DFT results

crystal	space group	case	functional	remark	result	experiment
Pt₉AgCu₂	P4/mmm	-	r²SCAN	-	lattice parameter a 3.904 Å; lattice constant c 11.67 Å	-
(001) LaRuSn surface	C2/m	19.9 Å slab	BEEF-vdW	-	N(E) within ~0.2 eV of EF 0.504 states/eV per atom	-
2H-tungsten telluride	-	Pt_W, 1/8 substitution	rVV10	-	substitutional energy 0.80 eV	-
WIrRhAl	I4/mmm	-	PET-MAD-S 1.6 (machine-learned potential)	-	transverse sound velocity vt of the polycrystalline aggregate 3.091 km/s; θD from the mean sound velocity 422.2 K	-
ZrTi4NbN6	P3m1	neutral Zr-on-Nb antisite, 48-atom cell	r²SCAN	doubtful: the cells may differ in a second way, such as a distortion that only some of them made, so their differences needn't come from the stated change	maximum host-atom displacement 0.119 Å	-
ordered Zr₀.₅Ti₀.₅SeTe	Pm	2D sheet, layer number N = 1	LDA	doubtful	N(E) within ~0.2 eV of EF 0.274 states/eV per atom	-
Ba₂V₂O₅	P4/mmm	-	PBEsol+DMFT	-	largest long-lived d-shell local moment in the paramagnetic state 1.292 μB; largest instantaneous d-electron local moment 1.967 μB	-
monoclinic tantalum ditelluride	C2/m	Sn_Te (site 1 of 3), x_Sn = 8.33%	v2-sregTM	-	N(E) within ~0.4 eV of EF 0.505 states/eV per atom	-
Hg₃SSeTe	Imm2	As_S, 1/5 substitution	r²SCAN	-	lattice parameter a 4.421 Å; b-axis length 4.416 Å; lattice constant c 18.63 Å; mean dopant-site bond length (CN = 4) 2.578 Å; change in average atomic volume 0.270 %	-
MnSnNi₆	Fm3̄m	-	PET-OMat-S (machine-learned potential)	-	transverse sound velocity vt of the polycrystalline aggregate 2.903 km/s; θD from the mean sound velocity 420.2 K	-
(010) Cs₂CaCd₂S₄ surface	C2/m	4.2 Å slab	GGA-PBEsol	-	surface energy per unit area 0.48 J/m2	-
Ta₃CSe₃	-	Va_Ta× in a sheet, 28-atom cell, chemical potentials of the pure elements	BEEF-vdW	doubtful: it includes the strain energy of another functional's geometry	ΔEf 3.67 eV	-
MgLaSc2Pd4	R-3m	Hf substituting for Sc, 1 in 8	GGA-PBEsol	-	substitutional energy 0.52 eV	-
Cr4AuGaC2	P-6m2	B substituting for C, 1 in 8	GGA-PBEsol	-	spin polarization ratio near the Fermi energy 1.10 %; net spin magnetisation per cell 1.014 μB; largest single-site spin moment (m_max) 0.549 μB	-
(110) BaScAuTe₃ surface	Cmcm	12.5 Å slab	HSE	doubtful: the cells may differ in a second way, such as a distortion that only some of them made, so their differences needn't come from the stated change	conduction band minimum below the vacuum level 3.62 eV	-
Mg2PN3	Cmc21	Sb substituting for Mg, 25% Sb	HSE	doubtful	largest single-site spin moment (m_max) 0.180 μB	-
(112̄0) Pd₂CuIn surface	P3m1	8.7 Å slab	HSE	doubtful: it includes the strain energy of another functional's geometry	surface energy per unit area 0.47 J/m2	-
Zr3Rh2PdAl3	P-62m	(10-10) surface, 12.3 Å film	MACE-MPA-0 (machine-learned potential)	-	surface energy per unit area 1.76 J/m2	-
(001) Pd₂Te surface	I4/mmm	8.2 Å slab	r²SCAN	-	N(E) within ~0.2 eV of EF 0.602 states/eV per atom	-
Sc₆O	P3̄1m	Va_O×, 28-atom supercell	GGA-PBEsol	-	N(E) within ~0.4 eV of EF 1.448 states/eV per atom	-
Sc3RhCo2	P4/mmm	(101) surface, 11.8 Å film	vdW-DF	-	magnetization M 0.17 Bohr magnetons per atom	-
(010) Ge₃SSeTe surface	Cm	4.0 Å slab	LDA	doubtful: it includes the strain energy of another functional's geometry	surface energy per unit area 0.36 J/m2	-
Pb2CoTeO6	C2/m	-	r²SCAN	-	largest single-site spin moment (m_max) 2.634 μB	Pb2CoTeO6 (P21/c): ordered moment 2.43 μB (for Co, at 5 K, by neutron diffraction, on a powder)
ScIrGa2	P21/m	-	r²SCAN	-	minimum nearest-neighbour distance 2.536 Å	-